According to LDA, orthorhombic ordered K$_{0.5}$Na$_{0.5}$TaO$_{3}$ in Amm2, No. 38 (+4.5% biaxial strain in the (001) plane, other dimensions held) has a calculated min. direct gap of 2.265 eV.

Experiment gives FePd (P4/mmm) an ordered moment of 3.01 μB (for Fe, extrapolated from room temperature to 0 K, by neutron diffraction) and a magnetic anisotropy constant of 1.8 MJ/m³. At the GAM level, L10-ordered FePd (remark: not the ground state) shows a density of states within about 0.4 eV of the Fermi energy of 1.491 states/eV per atom, a largest local spin magnetic moment μ$_{spin}$ of 3.328 μ_B, a magnetocrystalline anisotropy energy (positive for an easy axis) of 0.197 meV atom⁻¹, a magnetocrystalline anisotropy energy per unit volume (positive values favor an easy axis) of 2.160 MJ/m³ and a local orbital moment on the most magnetic species of 0.145 μ_B.

At the mBJ level, YIn3AlN5 in Imm2 shows a reciprocal of the direction-averaged inverse hole effective mass of 0.781 m_0.

According to HSE06, Zn2InSb2 in I4/mmm has a calculated band-gap energy of 0.00 eV.